First-principles data

[DFT-PBEsol] tetragonal Ba4SnF10 (I4/m): volume = 18.6 Å³ per atom
[r2SCAN+D3(BJ)] tetragonal tellurium dioxide (P42/mbc): volume = 16.0 Å³ per atom [lab value: TeO2 (P41212): volume 14.70 Å³/atom (diffraction)]
[MACE-MPA-0 (machine-learned potential)] monoclinic IrGa2 (C2/m): volume = 15.7 Å³ per atom [lab value: IrGa2 (Cmcm): volume 15.32 Å³/atom (diffraction)]
[DFT (r2SCAN)] monoclinic La2Cr2C3 (C2/m): volume = 14.8 Å³ per atom
[r2SCAN+D3(BJ)] GeBr3 (R-3): volume = 34.8 Å³ per atom
[DFT (r2SCAN)] rhombohedral Al2Ga2BP5 (R3m), ordering with R3m symmetry, 43% of pairs unlike: volume = 18.7 Å³ per atom
[PET-MAD-S 1.6 (machine-learned potential)] monoclinic Zn4Te2SSe (Cm): volume = 24.7 Å³ per atom
[DFT (LDA)] tetragonal Co2WSi2 (I4/mmm): volume = 11.9 Å³ per atom
[PET-OMAD-S (machine-learned potential)] rhombohedral TaTi3Si4C8 (R3m), at p = 4 GPa: volume = 11.6 Å³ per atom
[HSE06+D3] thiourea (CH4N2S) (Pnma), at p = 8 GPa: volume = 8.0 Å³ per atom [lab value: CH4N2S (Pnma) at ambient pressure: volume 11.27 Å³/atom (diffraction)]
[DFT-PBEsol] hexagonal TiW2AlC2 (P63/mmc), biaxial ε∥ = -1.5%, (0001) plane: volume = 11.7 Å³ per atom
[DFT-PBEsol] orthorhombic HfMo2N2 (Immm): volume = 11.8 Å³ per atom
[PET-OMat-S (machine-learned potential)] monoclinic Pt10NiPd (P2/m): volume = 15.4 Å³ per atom
[DFT (r2SCAN)] monoclinic Bi2InO4F (C2/m), biaxial ε∥ = -0.8%, (001) plane: volume = 13.9 Å³ per atom
[DFT-PBEsol] cubic MnGa4 (Im-3m): volume = 17.0 Å³ per atom
[DFT-PBEsol] orthorhombic V6MnCo (Cmmm), ordered variant in P4/mmm: volume = 12.0 Å³ per atom
[DFT (r2SCAN)] α-CV2: volume = 10.8 Å³ per atom [lab value: volume 10.99 Å³/atom (diffraction)]
[DFT-PBEsol] monoclinic Pb2HgSnTeSe3 (Pm), at p = 6 GPa: volume = 25.1 Å³ per atom
[DFT (r2SCAN)] rhombohedral SnIrF6 (R-3): volume = 14.1 Å³ per atom
[DFT-PBEsol] hexagonal Sc5Ga3 (P63/mcm): volume = 20.4 Å³ per atom
[SCAN] tetragonal SrRuFeP2 (I-4m2): volume = 17.3 Å³ per atom
[DFT (r2SCAN)] IrNi2Cu2 (Imm2): volume = 11.8 Å³ per atom
[DFT (r2SCAN)] CaFeOSe (P21): volume = 18.9 Å³ per atom
[DFT (r2SCAN)] orthorhombic FeAlSi2 (Cmcm): volume = 12.8 Å³ per atom